Au$_2$CuPd$_5$ in I4/mmm, neutral copper antisite on the gold site, 32 atoms/cell / r²SCAN / electronic density of states near the Fermi level (within about 0.4 eV) 0.946 states/eV per atom
Ti2MoC2Si in P3m1, Ga substituting for Si (6-fold site), 1 in 8 / r²SCAN+SOC / electronic density of states near the Fermi level (within about 0.4 eV) 0.380 states/eV per atom
Ba$_3$O$_9$Sn$_2$Ta in P2/m, neutral barium-site vacancy (site 1 of 2), 30 atoms/cell / r²SCAN / electronic density of states near the Fermi level (within about 0.4 eV) 0.000 states/eV per atom
CoIr$_2$Zr in C2/m / r²SCAN (remark: doubtful: a missing or small moment may come from starting with too little spin, or none) / electronic density of states near the Fermi level (within about 0.4 eV) 0.876 states/eV per atom / G$_H$ 141.1 GPa / isotropic Young's modulus in the Voigt–Reuss–Hill (VRH) scheme 358.2 GPa
As$_2$CdSi in P$\bar{4}$m2 / vdW-DF3-opt1 / electronic density of states near the Fermi level (within about 0.4 eV) 0.177 states/eV per atom
Zr in Fm-3m / rMS-RPBEl / electronic density of states near the Fermi level (within about 0.4 eV) 1.456 states/eV per atom
Ag$_3$BiSe$_4$ in Pmn2$_1$ / r²SCAN+SOC / electronic density of states near the Fermi level (within about 0.4 eV) 0.491 states/eV per atom
ZrNi5Al4 in P4/mmm, neutral Ni vacancy (site 3 of 3), 40-atom cell / r²SCAN / electronic density of states near the Fermi level (within about 0.4 eV) 0.552 states/eV per atom
ScIn2S4 in Imma, neutral S vacancy (next to 2 In and 2 Sc), 28-atom cell / r²SCAN / electronic density of states near the Fermi level (within about 0.4 eV) 0.307 states/eV per atom
Ag$_2$Al in Cm, neutral silver-site vacancy (site 3 of 4), 36 atoms/cell / r²SCAN / electronic density of states near the Fermi level (within about 0.4 eV) 0.273 states/eV per atom
Co$_3$GaTi$_2$ in P$\bar{3}$m1 / WC / electronic density of states near the Fermi level (within about 0.4 eV) 0.657 states/eV per atom / spin polarization around the Fermi energy 32.34 % / maximum site-projected spin moment 0.825 μB
cubic perovskite FeO$_3$Sr, copper replacing iron, sublattice concentration 1/8 / DFT-LDA / electronic density of states near the Fermi level (within about 0.4 eV) 0.284 states/eV per atom / net spin magnetisation per cell 23.87 μB / maximum site-projected spin moment 2.658 μB
Ti4Cu2O in Fd-3m, Li substituting for Cu, 1 in 8 / HSE03 / electronic density of states near the Fermi level (within about 0.4 eV) 0.431 states/eV per atom / spin polarization around the Fermi energy -8.25 % / net spin magnetisation per cell 6.989 μB / maximum site-projected spin moment 0.594 μB
Au$_{12}$Ge in Im$\bar{3}$ / MS-B86bl (remark: doubtful) / electronic density of states near the Fermi level (within about 0.4 eV) 0.364 states/eV per atom
AlB2-type CrB2 in P6/mmm / HSE / electronic density of states near the Fermi level (within about 0.4 eV) 0.173 states/eV per atom / spin polarization around the Fermi energy 16.20 % / maximum site-projected spin moment 2.434 μB; vs measured: ordered moment 0.5 μB (for Cr, in a cycloidal order, by neutron scattering, on a very thin sample)
InScTe$_2$ in R3m, neutral interstitial hydrogen atom, 28 atoms/cell / OFR2 / electronic density of states near the Fermi level (within about 0.4 eV) 0.124 states/eV per atom